First-principles data

HSE06 run on monoclinic PdNi5C2 [No. 5] finished: E_form = 0.14 eV/atom
r2SCAN+D4 run on monoclinic CuAgS6 [No. 12], 2D sheet, 1 layer (remark: doubtful: the cell's symmetry or starting geometry may have kept it from a lower structure) finished: E_form = -0.04 eV/atom
LDA run on tetragonal NiMoTi2 [No. 123] (remark: doubtful: it includes the strain energy of another functional's geometry) finished: E_form = -0.28 eV/atom
SevenNet-0 (machine-learned potential) run on hexagonal Al3CuTi2 [No. 194] finished: E_form = -0.42 eV/atom
r2SCAN run on hexagonal AlCoTa [No. 189] finished: E_form = -0.33 eV/atom
HSE06 run on hexagonal SnZrScC [No. 186] (remark: doubtful: it includes the strain energy of another functional's geometry) finished: E_form = -0.88 eV/atom
PET-MAD-S 1.6 (machine-learned potential) run on monoclinic Au3RhMg8 [No. 12] finished: E_form = -0.44 eV/atom
r2SCAN run on tetragonal Pd3ScCa2 [No. 123] finished: E_form = -0.77 eV/atom
SevenNet-0 (machine-learned potential) run on Sn4Sb2Te5Se3 [P1] (remark: doubtful: it relaxed to a cell whose proportions differ from the given one's by over 8%) finished: E_form = -0.25 eV/atom
vdW-DF-cx run on Ba2PN3 [Cmcm] (remark: doubtful: it includes the strain energy of another functional's geometry) finished: E_form = -1.02 eV/atom
r2SCAN+D3(BJ) run on Hf2Ti2Se5Te3 [Pm] finished: E_form = -1.21 eV/atom
MACE-MPA-0 (machine-learned potential) run on tetragonal NiLaGeN [No. 129] finished: E_form = -0.90 eV/atom
BLYP run on monoclinic Bi2Te2Se [No. 11] (remark: doubtful: it includes the strain energy of another functional's geometry) finished: E_form = -0.13 eV/atom; vs measured: Bi2Te2Se (R-3m): formation enthalpy -101.6 kJ/mol (powder, 298 K, EMF of concentration cells)
r2SCAN+D3(BJ) run on hexagonal GaCu3Ca2 [No. 194] (remark: doubtful: it includes the strain energy of another functional's geometry) finished: E_form = -0.23 eV/atom
PBEsol run on tetragonal PdAsO4 [No. 109] finished: E_form = -0.82 eV/atom
r2SCAN run on hexagonal Lu2MgB6 [No. 191] finished: E_form = -0.57 eV/atom